Computed values

* chromium tetraboride (CrB4) (space group No. 71): r²SCAN rate of change of the top mode's frequency with pressure 4.5 cm-1/GPa, Grüneisen parameter of the highest-frequency mode 1.30, smallest Gruneisen parameter of phonon modes at 50 cm-1 and above 0.47, K_0 279 GPa [expt.: CrB4 (Pnnm): bulk modulus 230 GPa (powder, high-pressure X-ray diffraction)]
* Mg3TeSe2 (space group No. 9): r2SCAN+rVV10 rate of change of the top mode's frequency with pressure 8.3 cm-1/GPa, Grüneisen parameter of the highest-frequency mode 1.28, smallest Gruneisen parameter of phonon modes at 50 cm-1 and above -1.4, K_0 46 GPa
* Fe2Al5 (space group P63/mmc): r²SCAN rate of change of the top mode's frequency with pressure 5.7 cm-1/GPa, Grüneisen parameter of the highest-frequency mode 1.55, smallest Gruneisen parameter of phonon modes at 50 cm-1 and above -0.4, K_0 118 GPa
* MoLa6O12 (space group No. 148): r²SCAN rate of change of the top mode's frequency with pressure 5.0 cm-1/GPa, Grüneisen parameter of the highest-frequency mode 0.91, smallest Gruneisen parameter of phonon modes at 50 cm-1 and above 0.73, K_0 131 GPa
* BiCuYb (space group No. 186): r²SCAN rate of change of the top mode's frequency with pressure 4.5 cm-1/GPa, Grüneisen parameter of the highest-frequency mode 1.70, smallest Gruneisen parameter of phonon modes at 50 cm-1 and above 1.1, K_0 56 GPa
* ZrRuSi (space group P-62m): r²SCAN rate of change of the top mode's frequency with pressure 3.8 cm-1/GPa, Grüneisen parameter of the highest-frequency mode 2.01, smallest Gruneisen parameter of phonon modes at 50 cm-1 and above 1.33, K_0 202 GPa
* Ba5Se4S (space group No. 71): r2SCAN+rVV10 rate of change of the top mode's frequency with pressure 5.7 cm-1/GPa, Grüneisen parameter of the highest-frequency mode 1.21, smallest Gruneisen parameter of phonon modes at 50 cm-1 and above -0.6, K_0 42 GPa
* trivanadium tetrasulfide (V3S4) (space group No. 12): r²SCAN rate of change of the top mode's frequency with pressure 5.7 cm-1/GPa, Grüneisen parameter of the highest-frequency mode 1.21, smallest Gruneisen parameter of phonon modes at 50 cm-1 and above 0.71, K_0 83 GPa
* V2Co21B6 (space group Fm-3m): r²SCAN rate of change of the top mode's frequency with pressure 4.2 cm-1/GPa, Grüneisen parameter of the highest-frequency mode 1.66, K_0 234 GPa
* Fe5SiB2 (space group I4/mcm): r²SCAN rate of change of the top mode's frequency with pressure 2.4 cm-1/GPa, Grüneisen parameter of the highest-frequency mode 0.77, smallest Gruneisen parameter of phonon modes at 50 cm-1 and above 0.77, K_0 205 GPa
* selenate jarosite RbFe3Se2O14H6: r2SCAN+U rate of change of the top mode's frequency with pressure -18.1 cm-1/GPa, Grüneisen parameter of the highest-frequency mode -0.22, smallest Gruneisen parameter of phonon modes at 50 cm-1 and above -1.9, K_0 44 GPa
* corundum-type Ta2Mg4O9: r²SCAN rate of change of the top mode's frequency with pressure 3.8 cm-1/GPa, Grüneisen parameter of the highest-frequency mode 0.75, smallest Gruneisen parameter of phonon modes at 50 cm-1 and above 0.45, K_0 163 GPa